DFT results

MgZnO2 (space group Pmn21), (100) surface, 6.5 Å film | HSE06@PBE | calculated smallest valence-to-conduction band gap at the same k-point: 4.013 eV; vs measured: MgZnO2 (alloy, P63mc): band gap 4.5 eV (film)
rock-salt SnSe (001) surface (space group Fm-3m), 9.0 Å thick layer | LAK | calculated smallest valence-to-conduction band gap at the same k-point: 0.604 eV; vs measured: bulk SnSe (Pnma): smallest direct gap 1.3 eV (bulk)
trigonal MgGeN2 (space group P3m1) | vdW-DF-C09 (remark: doubtful: the gap is so narrow that the bands may be crossed or inverted) | calculated smallest valence-to-conduction band gap at the same k-point: 0.125 eV; vs measured: MgGeN2 (Pna21): band gap 4.28 eV (film, optical transmittance)
rhombohedral ordered Mg0.75Zn0.25O (11-20) surface (space group R-3m), 6.0 Å thick layer | HSE06 | calculated smallest valence-to-conduction band gap at the same k-point: 2.936 eV
orthorhombic B3As2Sb (space group Imm2) | revPBE | calculated smallest valence-to-conduction band gap at the same k-point: 1.374 eV
Sc2AlN3 (space group I4/mmm), (001) surface, 6.5 Å film | PW91 | calculated smallest valence-to-conduction band gap at the same k-point: 0.807 eV
Li2LuCl5 (space group I4/m) | HSE06@PBE | calculated smallest valence-to-conduction band gap at the same k-point: 6.460 eV
alpha-SnS (space group Pnma) | HSEsol | calculated smallest valence-to-conduction band gap at the same k-point: 1.567 eV; vs measured: smallest direct gap 1.3 eV (alpha-SnS, orthorhombic Pnma, single crystal, 300 K, spectroscopic ellipsometry)
gamma-GaSe, sheet, layer count 1 | LDA | calculated smallest valence-to-conduction band gap at the same k-point: 1.983 eV; vs measured: GaSe (R3m): band gap 2.3 eV (film, doped, 3 layers, 77 K, Scanning tunnelling spectroscopy)
rhombohedral ordered Sn0.8Ge0.2Se0.2Te0.8 (11-20) surface (space group R3m), 8.7 Å thick layer | WC | calculated smallest valence-to-conduction band gap at the same k-point: 0.884 eV
Ta2O5 (space group Pmmn), (010) surface, 19.7 Å film | HSE06@PBE | calculated smallest valence-to-conduction band gap at the same k-point: 3.907 eV; vs measured: bulk Ta2O5 (Amm2): band gap 4.0 eV (powder, diffuse reflectance)
Na3Bi, (10-10) film, about 9 Å thick, with Li for the outermost Na | HSE06 | calculated smallest valence-to-conduction band gap at the same k-point: 0.325 eV